Computed values

Q: What does WC give for CuSrLiF₆ (P312, no. 149) (+2.25% [11̄00] uniaxial strain)?
A: The computed energy band gap is 1.14 eV.

Q: What does HISS give for Al5P2As3 (Cm)?
A: The computed energy band gap is 2.39 eV.

Task: estimate the DD-r2SCANH result for chalcopyrite zinc silicon diphosphide (I4̄2d, no. 122) (+2% biaxial strain parallel to (100), zero out-of-plane strain).
Answer: computed energy band gap 2.12 eV
Experimentally, unstrained ZnSiP2 (chalcopyrite, I-42d) has a band gap of 2.07 eV (298 K, pseudodirect, possibly indirect).

Q: What does HSE06 give for Cu₂BaGeS₄ (P3₁21, no. 152) (P = 1 GPa)?
A: The computed energy band gap is 2.46 eV.
As measured, Cu2BaGeS4 (P3121) at ambient pressure has a band gap of 2.49 eV (UV-vis diffuse reflectance).

Task: estimate the HSE06 result for BaSrGa2Sn2 (P4mm).
Answer: computed energy band gap 0.00 eV

Q: What does MN12-SX give for thallium(I) orthovanadate (Imm2, no. 44) (+1.5% [100] uniaxial strain)?
A: The computed energy band gap is 3.36 eV.

Task: estimate the r2SCAN result for NaSbTe₂ (P4mm, no. 99).
Answer: computed energy band gap 0.21 eV
As measured, NaSbTe2 (alloy, Fm-3m) has a band gap of 0.47 eV.

Q: What does HSE06 give for B2 barium monotelluride?
A: The computed energy band gap is 1.48 eV.

Q: What does PBEsol give for SbGaSO₆ (P312, no. 149)?
A: The computed energy band gap is 1.59 eV.

Q: What does GW (G0W0 from r2SCAN) give for Cd₅STe₄ (R3m, no. 160)?
A: The computed energy band gap is 1.20 eV.

Task: estimate the LDA result for OsNbLiSi (F4̄3m, no. 216) (remark: doubtful: the gap is so narrow that the bands may be crossed or inverted).
Answer: computed energy band gap 0.07 eV

Task: estimate the GW (G0W0 from r2SCAN) result for Al₂CuLiS₄ (I4̄, no. 82).
Answer: computed energy band gap 3.42 eV